DFT results

Formula  Symmetry  System  Functional  Remark  Computed band gap E$_g$ [eV]  experiment
delta-NV  -  at p = 4 GPa  HSEsol  -  0.00  NV (NaCl type, Fm-3m) at ambient pressure: band gap = 0 eV (a metal, no gap)
O$_3$PtSr  No. 74  -  DFT-LDA  doubtful: the gap is so narrow that the bands may be crossed or inverted  0.14  -
N$_4$Sr$_2$TiZr  No. 99  -  r²SCANh  -  1.94  -
Be$_2$HgSSe$_2$  No. 36  -  r2SCAN meta-GGA  -  2.28  -
CdZn3SnO6  R3m  -  HSE06 hybrid DFT  -  1.31  -
C$_5$H$_{12}$Cl$_2$N$_2$Pd  No. 19  at p = 4.5 GPa  HSE06 hybrid DFT  -  3.72  -
Ti3Ta2N4  C2/m  at 4 GPa  HSE06 hybrid DFT  -  0.00  -
Sr3Al2In4  C2/m  -  HISS  -  0.00  -
Se$_3$Zr  No. 63  at p = 4.5 GPa  r²SCAN+D3(BJ)  -  0.00  Se3Zr (P21/m): optical gap = 1.1 eV (for indirect transitions, at room temperature, from a Tauc plot of absorption, on a single crystal)
Al$_6$SSe$_5$  No. 156  -1.5% (0001) biaxial strain  EV93  -  1.78  -
CrOPSi  No. 26  AFM ↑↑↓↓  DFT (PBEsol)  -  0.00  -
filled skutterudite As$_{12}$LaOs$_4$  -  -  r2SCAN meta-GGA  -  0.00  band gap = 0 eV (filled skutterudite, a metal, no gap)
Fe$_2$Mn$_4$Ni$_3$Pt  No. 99  -  r2SCAN meta-GGA  doubtful: it relaxed to a cell whose proportions differ from the given one's by over 8%  0.00  -
IrMnNiTi  No. 131  -  DFT (PBEsol)  doubtful: it relaxed to a cell whose proportions differ from the given one's by over 8%  0.00  -
S$_8$Sn$_2$WZr  No. 12  -  r2SCAN meta-GGA  -  0.00  -
chalcopyrite As$_2$SiZn  -  -2.4% (110) biaxial strain  GW (G0W0 from HSE06)  -  1.58  unstrained As2SiZn (chalcopyrite, I-42d): band gap = 1.74 eV (298 K, pseudodirect)
CrF$_6$Ni  No. 148  -2% (0001) biaxial strain  HSE06 hybrid DFT  -  2.69  -
HfZrVSe6  R3  on the lattice of HfZrVS6  HSE06+D3(BJ)  -  0.00  -
CoHf$_2$NiSi$_4$  No. 6  constrained to the Ti$_2$CoNiSi$_4$ lattice  HSE06 hybrid DFT  -  0.00  -
AgIn$_2$NiPd$_2$  No. 156  +2% (11$\bar{2}$0) biaxial strain  HISS  -  0.00  -
In2AlAs2Sb  P-3m1  -0.5% biaxial strain in the (0001) plane  HSE06 hybrid DFT  -  0.00  -
Sn2Ge5Se3Te4  Cm  +2% biaxial strain in the (100) plane  GW (G0W0 from r²SCAN)  -  0.19  -
F$_8$Na$_3$Ta  No. 15  -1% (100) biaxial strain  B1WC  -  6.82  -
As$_2$GaIn$_5$Sb$_4$  No. 8  +1% biaxial (010) strain at constant perpendicular cell length  HSE06 hybrid DFT  -  0.00  -